Simulation summary

compound; space group; case; experiment; method; cell volume per atom [Å^3/atom]
In4Ga2N3As3; P3m1; -; -; DFT-LDA; 19.3
Ti₂AgAl₃; No. 65; biaxial ε_∥ = +0.75%, (010) plane; -; PET-OMat-S (machine-learned potential); 16.5
cinnabar-type CdTe; P3121; -; CdTe (F-43m): volume 34.01 Å³/atom (diffraction); HSE06 hybrid DFT; 31.4
YInAl₂N₄; No. 82; biaxial ε_∥ = +4.5%, (001) plane; -; DFT (PBEsol); 13.1
PdPt2Sb2; R-3m; -2% uniaxial strain along [1-100]; -; HSE06 hybrid DFT; 19.7
NaMgAgF₆; No. 149; -; -; SCAN; 12.8
In₂GaAlAs₄; No. 156; -; -; PET-OMAD-S (machine-learned potential); 25.5
CaPb₂TeO₆; No. 12; -; -; DFT (PBEsol); 14.2
RbHgScF₆; No. 149; -; -; HISS+SOC; 19.5
CaAuCu₄; No. 216; -; -; vdW-DF3-opt2; 14.7
BeZn₃Te₄; No. 115; biaxial ε_∥ = -2.4%, (100) plane; -; SevenNet-l3i5 (machine-learned potential); 27.1
In₆GaP₄As₃; No. 160; -; -; r2SCAN+D3(BJ)-ATM; 25.8
ordered PbSe₀.₅Te₀.₅; No. 129; biaxial ε_∥ = +2.4%, (001) plane; -; PET-OMat-S (machine-learned potential); 34.2
BaCa₂S₃; No. 71; -; -; MACE-MPA-0 (machine-learned potential); 27.0
Al5P2As3; I-4m2; -2% biaxial strain in the (110) plane; -; r2SCAN meta-GGA; 21.4
MgSeO4; I-4; -; -; r2SCAN meta-GGA; 18.5